{"formula": "InAl5As5Sb", "sg": "Cm", "xc": "r2SCAN", "hole mass (harmonic mean over directions) [m_e]": 0.240}
{"formula": "Y3Te2Se2", "sg": "C2/m", "xc": "LDA", "density of states within about 0.2 eV of the Fermi level [states/eV per atom]": 0.289}
{"formula": "Sr2HfMoO6", "sg": "Fm-3m", "xc": "PBEsol", "density of states within about 0.2 eV of the Fermi level [states/eV per atom]": 0.407, "shear modulus (Hill average) [GPa]": 90.45, "Young's modulus (Hill average) [GPa]": 233.7, "elastic constant C11 [GPa]": 385.0, "elastic constant C12 [GPa]": 88.21, "elastic constant C44 [GPa]": 64.18}
{"formula": "Zr2TiCo3Cu6", "sg": "Cmcm", "xc": "r2SCAN", "density of states within about 0.4 eV of the Fermi level [states/eV per atom]": 0.362, "energy relative to the Fmmm order [meV/atom]": -2.028}
{"formula": "UAg2", "sg": "Cmcm", "xc": "rVV10", "remark": "doubtful: it includes the strain energy of another functional's geometry", "formation energy [eV per atom]": 0.4}
{"formula": "Ge2ZnO2Cl2", "sg": "C2/m", "xc": "mBJ", "hole mass (harmonic mean over directions) [m_e]": 1.711}
{"formula": "Ba3Ga2Ge2", "sg": "Immm", "case": "+1.2% biaxial strain in the (001) plane", "xc": "r2SCAN", "volume [Å³ per atom]": 32}
{"formula": "BaAg2SiO3Se", "sg": "Cmm2", "xc": "HSE06", "volume [Å³ per atom]": 18}
{"formula": "Hf3TiFe8", "sg": "R3m", "xc": "PBEsol", "remark": "doubtful", "bulk modulus [GPa]": 185}
{"formula": "TaCoPd6", "sg": "P-6m2", "xc": "r2SCAN", "largest spin moment on one atom [μB]": 2.315}
{"formula": "Sc4CSeS2", "sg": "Cccm", "xc": "PBEsol", "volume [Å³ per atom]": 17}
{"formula": "Cs3AuGe4", "sg": "Pmmn", "xc": "PBEsol", "remark": "doubtful", "hole mass (harmonic mean over directions) [m_e]": 0.401}
{"formula": "TiFe2In", "sg": "P4/mmm", "xc": "WC", "remark": "doubtful", "net magnetic moment [μB per atom]": 0.3}
{"formula": "hexagonal La2O3", "sg": "P-3m1", "case": "+2% biaxial strain in the (11-20) plane", "xc": "PBE0@PBE", "computed band gap [eV]": 6.4, "measured": "unstrained La2O3 (P-3m1): band gap 5.4 eV (single crystal, optical absorption edge)"}
{"formula": "Ti4N2O5", "sg": "I4cm", "xc": "MACE-MPA-0 (machine-learned potential)", "volume [Å³ per atom]": 10}
{"formula": "Ge5Si4C", "sg": "Imm2", "case": "ε_biax = +0.5% in the (001) plane", "xc": "r2SCAN", "lattice constant a [Å]": 3.785, "lattice constant b [Å]": 3.786, "lattice constant c [Å]": 26.75, "density [g/cm³]": 4.223, "mean distance to the nearest neighbour [Å]": 2.295, "shortest distance from Ge to its first shell of neighbours [Å]": 2.357}